Calculated properties

When TiFeCoSi (space group F-43m, #216) (+1.5% (001) biaxial strain) is calculated with LDA (remark: doubtful: the smearing may have much effect on the result), the spin polarisation near the Fermi level is 49.53 % and the largest spin moment on one atom is 0.516 μB.
When Ti2Ag3 (space group C2/m) is calculated with r²SCAN, the spin polarisation near the Fermi level is 15.10 %.
We ran MS-PBEl on Au2CrO2 (space group P-3m1, #164) (-0.5% (0001) biaxial strain) and found that its spin polarisation near the Fermi level is 85.56 % and its largest spin moment on one atom is 2.668 μB.
We ran revTPSS on Ti2Cu3Ga (space group P4/mmm) and found that its spin polarisation near the Fermi level is 5.14 % and its largest spin moment on one atom is 0.466 μB.
When Er2ScInO (space group P4/mmm, #123) is calculated with GGA-PBEsol, the spin polarisation near the Fermi level is -82.90 % and the largest spin moment on one atom is 2.429 μB.
We ran GGA-PBEsol on Zr3V3C5N (space group P4/mmm, #123) (remark: doubtful) and found that its spin polarisation near the Fermi level is 5.66 %.
We ran GGA-PBEsol on In3Ti3AlAs7 (space group R3m, #160) and found that its spin polarisation near the Fermi level is 5.95 %.
We ran r²SCAN on AuNiIn (space group F-43m, #216) (using the AuAgIn cell parameters) (remark: doubtful) and found that its spin polarisation near the Fermi level is -40.88 %.
We ran MS-PBEl on Mn2CoSn (space group F-43m, #216) (remark: doubtful: the run may have ended in a false, metastable or unconverged electronic or spin state) and found that its spin polarisation near the Fermi level is -43.27 % and its largest spin moment on one atom is 3.711 μB.
When Y4ZrTiZn6 (space group C2/m, #12) is calculated with GGA-PBEsol, the spin polarisation near the Fermi level is 1.69 %.
We ran GGA-PBEsol on Mn3ZnC (space group Pm-3m, #221) and found that its spin polarisation near the Fermi level is -22.87 % and its largest spin moment on one atom is 1.688 μB. As measured, it has an ordered moment of 1.3 μB (powder, for Mn, 295 K, neutron diffraction).
We ran optB88-vdW on Hf3V3C5N (space group P4/mmm) (remark: doubtful) and found that its spin polarisation near the Fermi level is 13.29 %.
When TiSTe (space group P-6m2, #187) (using the MoSTe cell parameters) is calculated with rVV10 (remark: doubtful), the spin polarisation near the Fermi level is 19.04 % and the largest spin moment on one atom is 0.161 μB.
When Ni2CuAg5 (space group P2/m, #10) is calculated with r²SCAN (remark: doubtful), the spin polarisation near the Fermi level is -43.76 %.
We ran r²SCAN on CoCu2In2 (space group P3m1) (at 4 GPa) (remark: doubtful) and found that its spin polarisation near the Fermi level is -32.70 % and its largest spin moment on one atom is 1.482 μB.
When Nd3SiN (space group Pm-3m, #221) is calculated with GGA-PBEsol, the spin polarisation near the Fermi level is 96.34 %, the shear modulus (Hill average) is 44.32 GPa, the Young's modulus (Hill average) is 110.9 GPa, the elastic constant C11 is 157.0 GPa, the elastic constant C12 is 33.11 GPa and the elastic constant C44 is 35.34 GPa.
We ran GGA-PBEsol on CoBi2O6 (space group P-31m) and found that its spin polarisation near the Fermi level is -49.35 %.
When ZnZrIrNi (space group F-43m) (on the lattice of MgZrIrNi) is calculated with HSE06 (remark: doubtful), the spin polarisation near the Fermi level is 99.18 % and the largest spin moment on one atom is 1.020 μB.
We ran HSE06+D3(BJ) on Re2SSeTe2 (space group P3m1, #156) (remark: doubtful) and found that its spin polarisation near the Fermi level is 64.62 %.
When CoNi7 (space group Fm-3m) is calculated with WC, the spin polarisation near the Fermi level is -80.38 % and the largest spin moment on one atom is 1.714 μB.
We ran r²SCAN on MgNiPtZn (space group F-43m, #216) (using the MgIrPtZn cell parameters) and found that its spin polarisation near the Fermi level is 13.42 % and its largest spin moment on one atom is 0.382 μB.
We ran SCAN+rVV10 on Pt6AuMn (space group Fm-3m, #225) (remark: not the ground state) and found that its spin polarisation near the Fermi level is -12.19 % and its largest spin moment on one atom is 4.126 μB.
When HfIrPtNi (space group Pmmm) is calculated with HSE06, the spin polarisation near the Fermi level is -47.05 %, the largest spin moment on one atom is 0.888 μB, the Poisson's ratio (Hill average) is 0.278, the longitudinal speed of sound in a polycrystal is 4.662 km/s, the transverse speed of sound in a polycrystal is 2.584 km/s and the elastic Debye temperature is 347.7 K.
When MnWPt10 (space group C2/m, #12) is calculated with vdW-DF-cx (remark: not the ground state), the spin polarisation near the Fermi level is 6.62 % and the largest spin moment on one atom is 3.933 μB.
We ran r²SCAN on FeIr7 (space group Fm-3m, #225) (remark: not the ground state) and found that its spin polarisation near the Fermi level is -0.82 % and its largest spin moment on one atom is 3.502 μB.
We ran GGA-PBEsol on Fe7NiN2 (space group I4/mmm, #139) (remark: doubtful: two programs disagree under PBEsol) and found that its spin polarisation near the Fermi level is -12.96 %.
When Bi3FeO (space group Pm-3m) is calculated with TPSS (remark: not the ground state; doubtful), the spin polarisation near the Fermi level is -34.12 %.
When CoPdCu2N (space group P4/mmm) (-3% biaxial strain in the (001) plane) is calculated with GGA-PBEsol, the spin polarisation near the Fermi level is -64.28 %, the largest spin moment on one atom is 1.278 μB and the mean in-plane stress, positive in tension is -11.55 GPa.
When dicobalt silicide (space group Fm-3m, #225) is calculated with r²SCAN-L (remark: doubtful), the spin polarisation near the Fermi level is -16.91 % and the largest spin moment on one atom is 0.160 μB.
When Mn2Ge2STe3 (space group R3m, #160) is calculated with GGA-PBEsol (remark: not the ground state), the spin polarisation near the Fermi level is -14.62 % and the largest spin moment on one atom is 4.258 μB.
We ran r²SCAN+rVV10 on NbMoSeTe3 (space group P3m1, #156) (+3% (0001) biaxial strain, out-of-plane dimension fixed) and found that its spin polarisation near the Fermi level is -63.41 %, its largest spin moment on one atom is 0.625 μB, its energy relative to the unstrained cell is 21.72 meV/atom and its mean in-plane stress, positive in tension is 4.302 GPa.
We ran AM05 on MoNi4 (space group R-3m, #166) and found that its spin polarisation near the Fermi level is -54.56 % and its largest spin moment on one atom is 0.532 μB.